At the PW91 level, KSrI3 (P4/mbm) shows a volume of 49.6 Å³/atom.

At the PBEsol level, Li2TiWO6 (P4/mmm) shows an energy of formation of -2.40 eV/atom.

According to PBEsol, a two-dimensional crystal of CdPSe3 (under an in-plane biaxial strain of +2%) (remark: without LO-TO splitting) has a top optical phonon of 463 cm-1.

According to PBE, CSi2 (Imm2, No. 44) has a density of states within about 0.2 eV of the Fermi level of 0.134 states/eV per atom.

At the GFN1-xTB (tight binding) level, Ge2Si5 (R3m) shows a volume of 22.6 Å³/atom.

According to WC, FeCoB2 (Pmc21) has a density of states within about 0.2 eV of the Fermi level of 0.580 states/eV per atom, a spin polarisation near the Fermi level of -61.62 % and a largest spin moment on one atom of 0.980 μB.

At the PBE level, Dy5In4Ni2 (Pbam, No. 55) shows a volume of 23.4 Å³/atom.

At the r²SCAN level, Ni2Cu3 (C2/m) shows a shortest distance from Cu to its first shell of neighbours of 2.481 Å and a longest distance from Cu to its first shell of neighbours of 2.516 Å.

According to LDA, Cl3Zr (P6_3/mcm, No. 193) (remark: doubtful) has a density of states within about 0.2 eV of the Fermi level of 0.410 states/eV per atom.

According to r²SCAN, InN3ScY (P3m1, No. 156) (+3% biaxial strain parallel to (0001), zero out-of-plane strain) has a mean electronic relative permittivity of 8.569.

According to PBE, Fe5Ni2 (C2/m, No. 12) (+1.2% (001) biaxial strain) has a lattice constant a of 16.98 Å, a lattice constant b of 3.983 Å, a lattice constant c of 2.458 Å, a density of 8.032 g/cm³, a mean distance to the nearest neighbour of 2.455 Å and a shortest distance from Fe to its first shell of neighbours of 2.448 Å.

According to r²SCAN, S3TaTl (Pnma, No. 62) (uniaxial strain ∥ [100]: +2.25%) has an energy relative to the unstrained cell of 0.675 meV/atom and a uniaxial stress, positive in tension of 0.453 GPa.

At the PBE+D3(BJ) level, CuO4I (I-42m) (on the lattice of AgO4I) (remark: doubtful) shows a mean distance to the nearest neighbour of 1.916 Å and a mean distance from the Cu site to its 4 nearest neighbours of 2.021 Å.

At the PBEsol level, a two-dimensional crystal of Cl6CrV shows a lattice constant a of 5.982 Å.

At the PBE level, AlIn3O6 (R3, No. 146) (-3% (10-10) biaxial strain) (remark: doubtful) shows a hole mass (harmonic mean over directions) of 1.980 m_e.

According to PBEsol, 2H-SiC (P63mc) (-2% biaxial strain in the (0001) plane) has a static permittivity of 10.5. When unstrained SiC (cubic) is measured, the static permittivity is 9.72 (298 K, from infrared).

According to PBEsol, HfSiW (Ima2, No. 46) has a lattice constant a of 5.053 Å, a lattice constant b of 6.217 Å, a lattice constant c of 6.110 Å, a density of 13.51 g/cm³ and a mean distance to the nearest neighbour of 2.591 Å.

According to PBE, Cl2CsK (Cmcm, No. 63) has a density of 2.682 g/cm³, a mean distance to the nearest neighbour of 3.193 Å, a lattice constant a of 4.454 Å, a lattice constant b of 21.90 Å, a lattice constant c of 6.169 Å and a mean distance from the K site to its 5 nearest neighbours of 3.087 Å.

According to r²SCAN, AlO4P (I-4, No. 82) (+2% (001) biaxial strain) (remark: without LO-TO splitting) has a top optical phonon of 1127 cm-1.

According to PBE, PtIrGeSi (Pmn21) has a density of states within about 0.2 eV of the Fermi level of 0.151 states/eV per atom.

According to PBEsol, BaF6Te (Fdd2, No. 43) (uniaxial strain ∥ [010]: +2%) has a calculated smallest direct gap of 5.204 eV.

According to PBE+U, CrF7K2Mn (Imma, No. 74) has a volume of 15.7 Å³/atom.

According to r²SCAN, a two-dimensional crystal of Se5Sn2Te3Zr2 (remark: doubtful: it includes the strain energy of another functional's geometry) has an energy of formation of -0.77 eV/atom.

At the PET-MAD-S 1.6 (machine-learned potential) level, theta-NTa (P-6m2, No. 187) (-1.5% (0001) biaxial strain) shows a volume of 10.4 Å³/atom. When unstrained NTa (P-6m2) is measured, the volume is 10.78 Å³/atom (diffraction).

At the PBE level, a two-dimensional crystal of Al2GaInSe3Te (under an in-plane biaxial strain of -1%) (remark: doubtful) shows an ionization energy of 5.70 eV.

At the PBEsol level, Al2Ga2O8Sn (C2/m, No. 12) (+2% (001) biaxial strain) shows a volume of 11.3 Å³/atom.

According to PBE0@PBE, In2O5Zn2 (P6_3/mmc, No. 194) (+2% (0001) biaxial strain) has a calculated band gap of 3.02 eV. Experiment gives In2O5Zn2 (phase not stated) a band gap of 2.9 eV (3.6e+20 carriers per cm³).

According to revTPSS, BaINSr (R3m, No. 160) (remark: doubtful) has a hole mass (harmonic mean over directions) of 6.512 m_e.

According to PBE+D3(BJ), rocksalt BrNa (+2.4% (001) biaxial strain) (remark: without LO-TO splitting) has a top optical phonon of 159 cm-1. When BrNa (Fm-3m) is measured, the highest zone-centre phonon is 135 cm⁻¹ (film, far-infrared transmission).

At the rev-vdW-DF2 level, GeSi7Sn2 (R3m, No. 160) shows a volume of 23.6 Å³/atom.

At the r²SCAN level, CoGe4NiPd2 (Pm, No. 6) (under 6 GPa pressure) shows a density of states within about 0.2 eV of the Fermi level of 0.273 states/eV per atom.

At the PBEsol level, MnS2 (Pnma, No. 62) shows a longest distance from S to its first shell of neighbours of 2.309 Å.